Calculations on Sc3AlO (Pm-3m) with linear response in r²SCAN yield an EPC constant λ of 0.41.
Calculations on SrPdCl6 (R-3m) with r²SCAN+rVV10 yield a total magnetic moment per atom of 0.00 μB per atom.
With r²SCAN+rVV10, we obtain for ZrBi (Cmcm) an average volume per atom of 25.0 Å³/atom. When it is measured, the volume is 24.80 Å³/atom (293 K, diffraction).
With r²SCAN, we obtain for RuZnSn4 (I4/mcm) a formation energy from the elements of -0.08 eV atom⁻¹.
Calculations on Ti2NbSi (I-4) with GGA-PBEsol yield a total magnetic moment per atom of 0.00 μB per atom.
With r²SCAN, we obtain for SrZn2Al2 (I4/mmm) a formation energy from the elements of -0.33 eV atom⁻¹.
Calculations on LaYAg2 (Fm-3m) with r²SCAN yield a lowest principal value of ρe-ph at 300 K from the r2SCAN functional of 29.24 micro-ohm cm, a ratio of the largest to the smallest principal resistivity calculated with r2SCAN of 1, a phonon-limited resistivity at 77 K from the Ziman formula (r2SCAN) of 6.62 micro-ohm cm, a r2SCAN relative temperature coefficient of the electron-phonon resistivity, d(ln ρ)/dT, at 300 K of 0.34 % per K, a Drude mean free time of electrons at 300 K from the r2SCAN functional of 7.7 fs and a Drude plasma frequency calculated with r2SCAN of 4.65 eV.
Calculations on Na2AgAsCl6 (R3) with HSE yield a calculated bandgap energy of 3.17 eV.